W2SSe3 (Pmn21), +5.4% shear strain between [100] and [010] by HSE06@PBE (remark: doubtful: the k-points may have missed a band edge, or a crossing of bands) => theoretical E_gap 1.42 eV
NaLaSn2O6 (Fm-3m), at 12 GPa by HSE => theoretical E_gap 4.02 eV
CrTi5ZrN7 (I4mm), +3.6% [001]/[100] shear strain by r²SCAN => theoretical E_gap 0.00 eV
orthorhombic MgGeN2, +2% strain applied along the [010] axis by GGA-PBE => theoretical E_gap 2.77 eV [measured: MgGeN2 (Pna21): band gap = 4.28 eV (film, optical transmittance)]
β-cristobalite SiO2 (I-42d) by GGA-PBE => theoretical E_gap 5.71 eV [measured: SiO2 (quartz, P3121): band gap = 9.0 eV (approximate)]
GaAl3PAs3 (Cm), +1.6% [010] uniaxial strain, lateral dimensions fixed by PBE0@PBE => theoretical E_gap 2.65 eV
wurtzite GaP (P63mc) by WC => theoretical E_gap 1.28 eV [measured: GaP (P63mc): band gap = 2.19 eV (nanostructure, film, 10 K, photoluminescence excitation)]
baddeleyite TiO2, under 8 GPa pressure by GGA-PBE => theoretical E_gap 2.15 eV [measured: TiO2 (anatase, I41/amd) at ambient pressure: band gap = 3.3 eV (powder, UV-vis diffuse reflectance)]
WMoS4, sheet, +1.5% uniaxial strain in its plane, at right angles to a shortest lattice vector by HSE06@PBE => theoretical E_gap 2.34 eV
WMoTe4 (Cm), under 4 GPa pressure by PBE+D3(BJ) => theoretical E_gap 0.43 eV
Al6P5As (P-4m2), under 4 GPa pressure by PBE0@PBE => theoretical E_gap 2.67 eV
Ta2VC3 (P-3m1) by MS2 => theoretical E_gap 0.00 eV
TiCoNiSi3 (R3m), -1% (0001) biaxial strain by revPBE => theoretical E_gap 0.00 eV
SnZrSi2O8 (P3m1) by PBE0@PBE => theoretical E_gap 5.68 eV
2H-SiGe by HSEsol => theoretical E_gap 0.98 eV [measured: Si0.5Ge0.5 (alloy, amorphous): optical gap = 1.43 eV (film, hydrogenated a-Si,Ge:H, about 50 at.% Ge, magnetron sputtered, Tauc plot)]
LaBiAl2O6 (Fm-3m) by PBE0@PBE => theoretical E_gap 4.46 eV
Zr2SSe3 (P-3m1), P-3m1 site ordering, fraction of unlike pairs = 12% by optB88-vdW => theoretical E_gap 0.25 eV
alpha-SnS (Pnma) by GW (G0W0 from PBE) (remark: doubtful) => theoretical E_gap 1.03 eV [measured: band gap = 1.01 eV (powder, diffuse reflectance spectroscopy)]
MoCrSi2 (P2_1), +1.6% biaxial strain in (100), no Poisson relaxation by r²SCAN => theoretical E_gap 0.00 eV
PdAu7 (Fm-3m) by GGA-PBE => theoretical E_gap 0.00 eV
MgCu2SnS4 (I-4), -0.75% uniaxial strain along [001] by GGA-PBEsol => theoretical E_gap 0.31 eV [measured: MgCu2SnS4 (I-4): band gap = 1.55 eV (film, optical absorption)]
AgCuSn2 (P-3m1) by LDA (VWN) => theoretical E_gap 0.00 eV
WMoSe2Te2 (P-6m2) by PBE+rVV10L => theoretical E_gap 0.46 eV
zinc-blende CdSe by r²SCAN => theoretical E_gap 1.02 eV [measured: band gap = 1.7 eV (zincblende, 300 K)]